Calculated properties

DFT-PBEsol predicts that ordered Cs<sub>0.8</sub>Rb<sub>0.2</sub>F [C2/m, monoclinic] has a volume of 24.5 Å3/atom. Buckingham (force field) predicts that anatase TiO2 [I41/amd] (+2.4% biaxial strain in the (001) plane, other dimensions held) has an energy relative to the unstrained structure of 19.54 meV atom⁻¹ and an average in-plane stress (tensile positive) of 10.66 GPa. DFT-PBEsol gives AlInN2 [Pm] (Pm order with 56% unlike pairs) (remark: doubtful: the cells may differ in a second way, such as a distortion that only some of them made, so their differences needn't come from the stated change) a volume of 11.1 Å3/atom. PBE+D3(BJ) gives Se<sub>5</sub>Te [C2, monoclinic] ((010) plane strained biaxially by +1.5%) a unit-cell parameter a of 12.87 Å, a b-axis lattice constant of 4.030 Å, a unit-cell edge length c of 7.249 Å, a calculated density of 5.550 g/cc, an average distance from each atom to its closest neighbor of 2.495 Å and a shortest Te nearest-neighbour distance of 2.675 Å. PBE+D3(BJ) gives intermetallic In<sub>2</sub>Cu [Fm-3m, cubic] (P = 20 GPa, initial space group I4/mmm) an electronic DOS in a window of about ±0.2 eV centered on the Fermi energy of 0.267 states/eV per atom, a ⟨v<sub>F</sub>⟩ of 13.42 10⁵ m/s and a H − H(Fm-3m) of 0.00 meV atom⁻¹. DFT-PBE predicts that Sc<sub>2</sub>Ge<sub>2</sub>Te<sub>5</sub> [P-3m1, trigonal] has a calculated energy band gap of 0.71 eV. rev-vdW-DF2 gives indium gallium aluminum antimonide (In<sub>2</sub>Ga<sub>3</sub>AlSb<sub>6</sub>) [P3m1, trigonal] a volume of 31.6 Å3/atom. SCAN gives tin vanadium selenide (SnVSe<sub>4</sub>) [Pc, monoclinic] an electronic DOS in a window of about ±0.4 eV centered on the Fermi energy of 0.388 states/eV per atom, a degree of spin polarisation around E<sub>F</sub> of 42.19 % and a maximum local spin moment of 1.621 μB. DFT (LDA) gives Ga2B3N4As [Imm2] an E<sub>f</sub> of -0.69 eV atom⁻¹. DFT-PBE gives Ag<sub>6</sub>Cr<sub>2</sub>O<sub>8</sub>BrCl [P4mm, tetragonal] a calculated energy band gap of 0.85 eV. Experiment gives unstrained NiAl (Pm-3m) a bulk modulus of 166 GPa. MACE-MPA-0 (machine-learned potential) gives B2 NiAl [Pm-3m, cubic] (with the lattice vectors of IrAl) a bulk modulus of 81 GPa. DFT-PBE gives molybdenum vanadium telluride (MoVTe<sub>4</sub>) [P-6m2, hexagonal] an electronic DOS in a window of about ±0.2 eV centered on the Fermi energy of 0.203 states/eV per atom, a degree of spin polarisation around E<sub>F</sub> of -32.98 % and a maximum local spin moment of 1.320 μB. DFT-PBEsol predicts that intermetallic RhCo [P3m1, trigonal] ((0001) plane strained biaxially by +2.4%) has an electronic DOS in a window of about ±0.2 eV centered on the Fermi energy of 1.354 states/eV per atom, a ⟨v<sub>F</sub>⟩ of 2.835 10⁵ m/s, a degree of spin polarisation around E<sub>F</sub> of -12.36 %, a maximum local spin moment of 1.666 μB, an energy relative to the unstrained structure of 21.50 meV atom⁻¹ and an average in-plane stress (tensile positive) of 11.27 GPa. PBE+D3(BJ) predicts that titanium tin selenide (TiSn<sub>3</sub>Se<sub>8</sub>) [P2/m, monoclinic] ((100) plane strained biaxially by +2.25%, remaining dimensions unchanged) has an electronic DOS in a window of about ±0.4 eV centered on the Fermi energy of 0.409 states/eV per atom, an energy relative to the unstrained structure of 9.291 meV atom⁻¹ and an average in-plane stress (tensile positive) of 2.597 GPa. MACE-MPA-0 (machine-learned potential) gives lutetium gallium oxide (LuGaO<sub>3</sub>) [R3c, rhombohedral] (remark: without LO-TO splitting) a top zone-centre optical mode of 615 cm^-1. HSE06+D3(BJ)-ATM predicts that ordered In<sub>2</sub>S<sub>1.5</sub>Se<sub>1.5</sub> [P2/m, monoclinic] ((001) plane strained biaxially by -1.5%) has a calculated minimum direct energy gap of 1.037 eV. PBE+U predicts that Sc3Mn2FeO9 [P-1] has a unit-cell parameter a of 5.409 Å, a b-axis lattice constant of 7.957 Å and a unit-cell edge length c of 8.808 Å. MACE-MPA-0 (machine-learned potential) predicts that yttrium indium gallium oxide (Y<sub>2</sub>InGaO<sub>6</sub>) [P-6m2, hexagonal] has a bulk modulus of 155 GPa. rigid-ion Morse (force field) gives MgNiFe4O8 [R3m] (+2.25% shear strain between [11-20] and [0001]) an energy relative to the unstrained structure of 0.877 meV atom⁻¹ and a τ of 1.229 GPa. Measurements on unstrained BaSb2O6 (P-31m) find a volume of 15.59 Å³/atom (294 K, diffraction). CHGNet 0.3.0 (machine-learned potential) predicts that BaSb2O6 [P-31m] (+2.4% biaxial strain in the (0001) plane) has a volume of 16.5 Å3/atom. DFT-PBE predicts that inverse Heusler Mn2CoSi [F-43m] has a bulk modulus of 216 GPa. MACE-MPA-0 (machine-learned potential) predicts that intermetallic Cu<sub>2</sub>NiAg [R3m, rhombohedral] (remark: without LO-TO splitting) has a top zone-centre optical mode of 240 cm^-1. As measured, NbRu2Al (Fm-3m) has a volume of 14.43 Å³/atom (diffraction). optB88-vdW gives intermetallic NbRu<sub>2</sub>Al [Fm-3m, cubic] a volume of 14.8 Å3/atom. DFT-PBE gives AuCuSn2 [Pnnm] a unit-cell parameter a of 5.330 Å, a b-axis lattice constant of 7.407 Å, a unit-cell edge length c of 4.391 Å, a calculated density of 9.541 g/cc, an average distance from each atom to its closest neighbor of 2.721 Å and a shortest Au nearest-neighbour distance of 2.665 Å. DFT (LDA) gives scandium indium gallium nitride (ScInGaN<sub>3</sub>) [C2/m, monoclinic] (with the lattice vectors of ScInAlN<sub>3</sub>) an average distance from each atom to its closest neighbor of 2.113 Å and a mean Ga-site bond distance (CN = 6) of 2.169 Å. DFT (r2SCAN) gives H3Cu2O3Cl [R-3m] (+2.4% biaxial strain in the (10-10) plane) an electronic DOS in a window of about ±0.4 eV centered on the Fermi energy of 0.356 states/eV per atom, an energy relative to the unstrained structure of 1.419 meV atom⁻¹ and an average in-plane stress (tensile positive) of 1.415 GPa. MACE-MPA-0 (machine-learned potential) predicts that beryllium zinc selenide (BeZn<sub>2</sub>Se<sub>3</sub>) [Immm, orthorhombic] has a volume of 17.7 Å3/atom. DFT-PBE gives Lu4Sb3P [Pm-3m] (remark: doubtful) a longitudinal wave speed c<sub>L</sub> in a polycrystal of 3.756 km/s, a transverse sound velocity v<sub>t</sub> of the polycrystalline aggregate of 2.176 km/s and a Debye temperature from elastic wave velocities of 241.0 K. DFT (LDA) gives HfZrTi2W8 [P3m1] (-2.4% biaxial strain in the (0001) plane) a calculated energy band gap of 0.00 eV. PET-OMat-S (machine-learned potential) predicts that Co5Ru3 [P-6m2] has a modulus of rigidity (Hill average) of 115.2 GPa, a Young's modulus (Voigt–Reuss–Hill average) of 293.7 GPa, a stiffness matrix element C11 of 394.8 GPa, a stiffness matrix element C12 of 160.3 GPa, a stiffness matrix element C13 of 112.2 GPa and a stiffness matrix element C33 of 398.3 GPa. PET-OMAD-S (machine-learned potential) predicts that B2 RuGa [Pm-3m] has a longitudinal wave speed c<sub>L</sub> in a polycrystal of 5.537 km/s, a transverse sound velocity v<sub>t</sub> of the polycrystalline aggregate of 2.903 km/s and a Debye temperature from elastic wave velocities of 407.6 K. DFT-PBE gives rhombohedral Sb [R-3m] (+1.5% uniaxial strain along [0001]) a lowest zone-center optical phonon frequency (negative if imaginary) of 109.1 cm^-1.